Computed values

When Al2PSb [P-4m2] (+0.75% uniaxial strain along [001]) is calculated with PBE+D3, the calculated band gap is 0.63 eV.

When unstrained ZnO (wurtzite, P63mc) is measured, the hole mass is 0.59 m_e (single value). When zincite (ZnO) (+3.6% biaxial strain in the (0001) plane) is calculated with WC, the hole mass (harmonic mean over directions) is 0.384 m_e, the energy relative to the unstrained cell is 17.80 meV/atom and the mean in-plane stress, positive in tension is 6.379 GPa.

Measurements on BaF2 (Fm-3m) find a volume of 19.86 Å³/atom (diffraction). We ran PET-OMat-S+D3(BJ) (machine-learned potential) on fluorite-type BaF2 and found that its volume is 20.3 Å³ per atom.

When TiCoAs [F-43m] (on the lattice of TiCoSb) is calculated with PBEsol, the net magnetic moment is 0.00 μB per atom.

When AuGa2 [Fm-3m] is calculated with r2SCAN, the bulk modulus is 85 GPa.

When PbFCl-type BaFCl (at 1.5 GPa) is calculated with PET-OMAD-S (machine-learned potential) (remark: without LO-TO splitting), the highest zone-center phonon frequency is 286 cm⁻¹.

We ran PBEsol on pyrite-type MgTe2 and found that its calculated smallest direct gap is 1.006 eV.

When TaVMoC2 [R3m] is calculated with r2SCAN, the calculated band gap is 0.00 eV.

When InAuPdCu [P3m1] is calculated with PBEsol, the lowest optical phonon at the zone centre (negative if imaginary) is 103.2 cm⁻¹.

When Li2CAs2 [I4/mmm] is calculated with LDA, the formation energy is 0.29 eV per atom.

We ran PBE on O3-NaRhO2 [R-3m] (+3% biaxial strain in the (0001) plane, other dimensions held) and found that its energy relative to the unstrained cell is 19.55 meV/atom and its mean in-plane stress, positive in tension is 9.181 GPa.

As measured, unstrained AlAs (zinc blende, F-43m) has a highest zone-centre phonon of 363 cm⁻¹ (Raman). When zinc-blende AlAs (+1.5% uniaxial strain along [001]) is calculated with SevenNet-0 (machine-learned potential) (remark: without LO-TO splitting), the highest zone-center phonon frequency is 288 cm⁻¹.